formula  space group  system  observed  method  remark  result
RP-phase Sr5Ti4O13 with 4 Ca_Sr per 2 f.u.  -  most stable ordering found, fully relaxed to zero stress, space group C2221, a ≤ b in the undistorted Ruddlesden-Popper cell  -  r2SCAN+rVV10  not checked against measurements  lattice parameter a 3.889 Å; unit cell parameter b 3.889 Å; unit cell parameter c 34.845 Å; V/Z 263.54 Å³; mean metal–anion–metal bridging angle between octahedra 171.6 degrees; maximum deviation from 90° of the angles between lattice vectors 0.2 degrees
layered hexagonal (held flat) Zn0.67Mg0.33O with Ce on 2.08% of the cation sites and compensating vacancies on 2.08% of the cation sites  -  stress-free, one quasi-random Zn30Mg16CeO48 cell  -  DFT-PBEsol  not checked against measurements  lattice parameter a 3.461 Å; c lattice parameter 4.382 Å
HfO2:(La,V) in the polar Pca2₁ phase, on 9.38% and 9.38% of cation sites respectively  -  no applied stress, one SQS realization with cell contents Hf26La3V3O64  -  r2SCAN+rVV10  not checked against measurements; the polar phase is strongly distorted  lattice parameter a 5.368 Å; b-axis lattice parameter 5.046 Å; c lattice parameter 5.100 Å
wurtzite ZnO co-doped with Na (8.33% of cation sites) and B (8.33% of cation sites)  -  no applied stress, one SQS realization with cell contents Zn40Na4B4O48  -  DFT-PBEsol  not checked against measurements  lattice parameter a 3.238 Å; c lattice parameter 5.136 Å
indium oxide In2O3  No. 206  cubic bixbyite (Ia-3) phase  a = 10.1 Å (cubic, 300 K)  DFT-PBEsol  -  lattice parameter a 10.159 Å
Al-Sc compound Al3Sc  No. 221  L12 structure, under a constant hydrostatic tension of 2 GPa  Al3Sc (L12 ordered cubic, Pm-3m) at ambient pressure: a = 4.103 Å (300 K)  DFT-PBEsol  -  lattice parameter a 4.104 Å
rock-salt GaN co-doped with 25 at.% Mg and 25 at.% Ge (cation basis)  -  no applied stress, one SQS realization with cell contents Ga24Mg12Ge12N48  -  DFT-r2SCAN  not checked against measurements  lattice parameter a 4.232 Å
Mg-Mo co-doped h-BN-like AlN (37.5% Mg, 12.5% Mo of cation sites), constrained to be planar  -  no applied stress, one SQS realization with cell contents Al24Mg18Mo6N48  -  DFT-PBEsol  not checked against measurements  lattice parameter a 3.420 Å; c lattice parameter 4.280 Å